Calculated properties

In the lab, UAs2 (P4/nmm) shows an ordered moment of 1.61 μB (for U, neutron diffraction). B3LYP gives tetragonal uranium diarsenide (P4/nmm) a spin moment of U of 2.04 μB. In experiments on Pt2Al3 (P-3m1), the formation enthalpy is -475 kJ/mol (quoted from the de Boer and Pretorius compilations). vdW-DF-cx gives trigonal Pt2Al3 (P-3m1) a formation energy of -1.0 eV/atom. In experiments on MnAl2O4 (Fd-3m), the ordered moment is 3.58 μB (spinel, for Mn, 4.2 K, tetrahedral site, inversion 0.042, not corrected for inversion, neutron diffraction). SCAN predicts that manganese aluminate spinel (Fd-3m) has a spin moment of Mn of 3.94 μB. As measured, SrGe2 (P-3m1) has a volume of 25.11 Å³/atom (diffraction). PBEsol gives trigonal strontium digermanide (P-3m1) a volume of 25 Å³/atom.